Calculated properties

[DFT-PBEsol] BiMg5(10-10) slab (P-62m, no. 189), 14.4 Å film: DOS near EF (about ±0.2 eV) = 0.566 states/eV per atom
[DFT-HSE06] Ag4Cu (P4/mmm), (101) surface, 8.4 Å film: calculated energy gap = 0.00 eV
[DFT-r2SCAN] Pt9NbZr2 (P4/mmm, no. 123), V_{Pt}[0] (site 3 of 4), 24-atom cell (remark: doubtful: the average over energy may be far from the value at the Fermi level itself, and can even change the other way): DOS near EF (about ±0.4 eV) = 0.546 states/eV per atom
[PET-OMAD-S (machine-learned potential)] ZnCuAgGeTe4 (I-4, no. 82): stiffness matrix element C44 = 26.01 GPa, isotropic Poisson ratio (VRH) = 0.341
[DFT-HSE06] SrI2(010) slab (Pbca, no. 61), 22.7 Å film: average distance from each atom to its closest neighbor = 3.300 angstrom, separation of the film's two opposite outermost atomic planes = 22.04 angstrom, closest atom–atom distance = 3.205 angstrom
[DFT-HSE06] In4Al4S7I (P1), middle pair: DOS near EF (about ±0.4 eV) = 0.075 states/eV per atom
[DFT-r2SCAN] RuLiF6 (P312, no. 149), Xe_{i}[0], 24-atom cell: maximum atomic displacement in the host lattice = 2.710 angstrom
[DFT (LDA)] ZrNb3Al2C2 (P3m1), (11-20) surface, 7.8 Å film: DOS near EF (about ±0.2 eV) = 0.627 states/eV per atom
[DFT (LDA)] Bi2Ga(100) slab (I4/mmm, no. 139), 9.3 Å film (remark: doubtful: it includes the strain energy of another functional's geometry): surface energy per unit area = 0.46 J m-2
[DFT-r2SCAN] U2SbN2(100) slab (I4/mmm, no. 139), 3.8 Å film: net spin moment = 0.61 Bohr magnetons per atom
[MACE-MPA-0+D3(BJ) (machine-learned potential)] Al4Te4BrClI2 (P1): E_f = -0.77 eV per atom
[HSE06+D3(BJ)] Zr3PTe14 (P1, no. 1), far pair: calculated energy separation between the highest filled and lowest empty states = 0.000 eV
[DFT-PBEsol] Ta5Nb3 (P4/mmm): E_f = 0.00 eV per atom
[DFT-HSE06] Lu2SiO5 (P21/c), Ge substituting for Si, 1 in 4: ΔE_sub = 3.67 eV
[TM] Sc4C2SbTe(11-20) slab (P-6m2, no. 187), 8.6 Å film: work function = 3.85 eV
[r2SCAN+D3(BJ)] ZnP2 (Pna2_1, no. 33): volume per atom = 19.3 Å^3/atom; vs measured: ZnP2 (P43212): volume 19.82 Å³/atom (diffraction)